C10Br8N2 (P21/c), at 1 GPa
functional: optPBE-vdW
volume per atom: 20 Å3/atom

ThSi2-type BaGe₂
functional: PBEsol+SOC
near-Fermi-level density of states (DOS, window half-width ≈ 0.2 eV): 0.378 states/eV per atom

tetragonal AgAlGeO₄ (I4̄)
functional: HSE06 hybrid DFT
computed smallest direct gap: 2.488 eV

monoclinic YSc₂Ga₃N₆ (Cm)
functional: GGA-PBEsol
m_e*: 0.44 m_0

CoPt2Pd5 (I4/mmm), spins alternating (110) planes
functional: GGA-PBEsol
near-Fermi-level density of states (DOS, window half-width ≈ 0.4 eV): 1.496 states/eV per atom
maximum atom-resolved spin moment: 2.135 Bohr magnetons

rhombohedral Mo₆Co₇ (R3̄m), at 3 GPa
functional: MACE-MPA-0 (machine-learned potential)
volume per atom: 12 Å3/atom
experiment: Mo6Co7 (R-3m) at ambient pressure: volume 12.90 Å³/atom (diffraction)

orthorhombic YLu₂TaO₇ (Cmcm), +1.5% biaxial strain in the (001) plane
functional: r2SCAN meta-GGA
hole eff. mass (directional harmonic avg.): 1.590 m_0
energy difference ΔE with respect to the unstrained lattice: 5.200 meV per atom
average in-plane stress (σ_xx + σ_yy)/2 (tensile > 0): 4.721 GPa

Cs2LiRhF6 (Fm-3m)
functional: SG4
remark: without LO-TO splitting
highest optical phonon frequency at Γ: 482 cm-1

orthorhombic MnFeGe (Pmmn), at 2 GPa
functional: PBEsol+DMFT
largest long-lived d-shell local moment in the paramagnetic state: 2.953 Bohr magnetons
instantaneous d-shell moment (maximum over sites): 3.247 Bohr magnetons

monoclinic Ba₅BiSbO₂ (Cm)
functional: r2SCAN meta-GGA
volume per atom: 35 Å3/atom

orthorhombic NbVO₄ (Pmn2₁)
functional: TM
remark: doubtful: it includes the strain energy of another functional's geometry
heat of formation: -2.5 eV per atom

trigonal Ba₃FeSn₂O₉ (P3̄m1), +1.6% uniaxial strain along [11-20]
functional: PBEsol+DMFT
largest long-lived d-shell local moment in the paramagnetic state: 3.909 Bohr magnetons
instantaneous d-shell moment (maximum over sites): 4.047 Bohr magnetons

monoclinic PbHg₂S₂Se (C2)
functional: rev-vdW-DF2
volume per atom: 26 Å3/atom

Ti3VO8 (Immm), +0.75% biaxial strain in the (100) plane
functional: r2SCAN meta-GGA
total magnetic moment per atom: 0.1 μB/atom

monoclinic Cu₂HgGeSe₂Te₂ (C2)
functional: MS-PBEl
computed E_g: 0.0 eV

tetragonal Mg₂CuAlS₄ (I4̄2m)
functional: r2SCAN-L
computed smallest direct gap: 2.452 eV

Hg4SSe3 (P3m1)
functional: PET-OMat-S (machine-learned potential)
stiffness matrix element C44: 13.15 GPa
Hill-averaged Poisson ratio: 0.345
aggregate compressional wave velocity V_P: 2.897 km s⁻¹
polycrystalline transverse sound velocity: 1.409 km s⁻¹
elastic Debye temperature θ_D: 151.9 K

rhombohedral Co₄Sn (R3̄m)
functional: PET-OMat-S (machine-learned potential)
VRH shear modulus G: 33.87 GPa
VRH Young's modulus: 93.82 GPa
stiffness matrix element C11: 159.8 GPa
stiffness matrix element C12: 114.2 GPa
stiffness matrix element C13: 114.9 GPa
stiffness matrix element C33: 236.7 GPa

rhombohedral Rh₄Ni (R3̄m)
functional: BEEF-vdW
total magnetic moment per atom: 0.1 μB/atom

trigonal Cd₅MgS₅Te (P3m1)
functional: HSE06 hybrid DFT
computed smallest direct gap: 0.804 eV
hole eff. mass (directional harmonic avg.): 0.353 m_0

orthorhombic WMoRuCu (Pmm2), at 10 GPa
functional: r2SCAN meta-GGA
volume per atom: 14 Å3/atom

monoclinic V₃WP₄O₂₀ (P2)
functional: PBE+U
heat of formation: -2.5 eV per atom

Ba2ZnF6 (I4/mmm), -3% biaxial strain in the (110) plane
functional: HSE06 hybrid DFT
computed smallest direct gap: 7.961 eV
energy difference ΔE with respect to the unstrained lattice: 8.172 meV per atom
average in-plane stress (σ_xx + σ_yy)/2 (tensile > 0): -2.591 GPa

orthorhombic Sc₃RhRu₂Ge₃ (Amm2)
functional: r2SCAN meta-GGA
near-Fermi-level density of states (DOS, window half-width ≈ 0.2 eV): 0.397 states/eV per atom